When the (11-20) TiNbMo4Ru2 surface (R-3m) (film thickness 6.6 Å) is calculated with HISS, the computed electronic band gap is 0.00 eV.
When In2AlGa2As4Bi (C2221) is calculated with optB88-vdW, the computed electronic band gap is 0.00 eV.
We ran PBEsol on Ta4CoAl (P4/mcc) and found that its computed electronic band gap is 0.00 eV.
When Au4C6Se5S (P1) is calculated with HSE06, the computed electronic band gap is 0.15 eV.
When the (100) ScHfSn surface (P4/nmm) (film thickness 10.5 Å) is calculated with HISS, the computed electronic band gap is 0.00 eV.
Experimentally, BaAl2O4 (P63) has an optical gap of 6.5 eV (roughly, at 10 K, by ultraviolet excitation spectroscopy, on a powder). We ran HSE06 on BaAl2O4 (C2) and found that its computed electronic band gap is 5.56 eV.
When the (110) RuSbP surface (Pmn21) (film thickness 10.6 Å) is calculated with HSEsol (remark: doubtful: the run may have ended in a false, metastable or unconverged electronic or spin state), the computed electronic band gap is 0.00 eV.
When the (110) NiCuAl2 surface (P4/mmm) (film thickness 6.1 Å) is calculated with r²SCAN, the computed electronic band gap is 0.00 eV.